{"compound": "TaNbO5", "space_group": "Cm", "system": "-2.25% biaxial strain in the (001) plane, other dimensions held", "method": "HSE06@PBE", "theoretical smallest direct gap [eV]": 5.001}
{"compound": "fluorite-type PtSn₂", "method": "PBE", "compression modulus [GPa]": 91}
{"compound": "NaCl-type lanthanum monosulfide", "method": "SCAN", "volume [A^3/atom]": 25.4, "measured": "volume 24.24 Å³/atom (diffraction)"}
{"compound": "hexagonal MnRuAs", "space_group": "P6̄2m", "method": "r2SCAN", "net spin moment [μB per atom]": 1.35, "measured": "net moment 1.32 μB/atom (from the saturation magnetisation)"}
{"compound": "tetragonal Rb₃ZnCl₅", "space_group": "I4/mcm", "method": "HSE06@PBE", "theoretical band gap Eg [eV]": 5.74}
{"compound": "rhombohedral Hf₄TiC₂N₃", "space_group": "R3m", "system": "-0.75% uniaxial strain parallel to [0001]", "method": "PBE", "D(E) averaged from about 0.2 eV below to about 0.2 eV above EF [states/eV per atom]": 0.250}
{"compound": "mitrofanovite Pt3Te4", "space_group": "R-3m", "system": "+1.6% biaxial strain in the (0001) plane", "method": "PBE+D3(BJ)", "volume [A^3/atom]": 23.4, "measured": "unstrained Pt3Te4 (R-3m): volume 23.21 Å³/atom (diffraction)"}
{"compound": "cubic cadmium chloride", "space_group": "Fm3̄m", "method": "r2SCAN", "remark": "doubtful: it includes the strain energy of another functional's geometry", "total energy with respect to the R3̄m structure [meV per atom]": 221.7}
{"compound": "orthorhombic K₂Sr₈Si₃S₅", "space_group": "Fmm2", "system": "0.5 GPa", "method": "r2SCAN", "longest Sr bond length in the first coordination shell [Å]": 3.182, "volume strain εV [%]": -2.014}
{"compound": "chalcopyrite silver gallium telluride", "method": "r2SCAN", "elastic stiffness c33 [GPa]": 58.82, "elastic stiffness c44 [GPa]": 24.74, "VRH Poisson's ratio": 0.328, "aggregate compressional wave velocity VP [km/s]": 3.472, "S-wave velocity of the polycrystalline material [km/s]": 1.758, "Debye temperature from elastic constants [K]": 187.5, "measured": "longitudinal speed of sound 2.99 km/s, Debye temperature 212 K (chalcopyrite)"}
{"compound": "tetragonal SrBaTi₂O₆", "space_group": "P4/mmm", "system": "(001)-plane biaxial strain: +2%", "method": "PET-OMat-S (machine-learned potential)", "volume [A^3/atom]": 13.0}
{"compound": "hexagonal PbZnTe₂", "space_group": "P6₃mc", "system": "lattice parameters set to CdZnTe₂ values", "method": "AM05", "theoretical smallest direct gap [eV]": 0.556}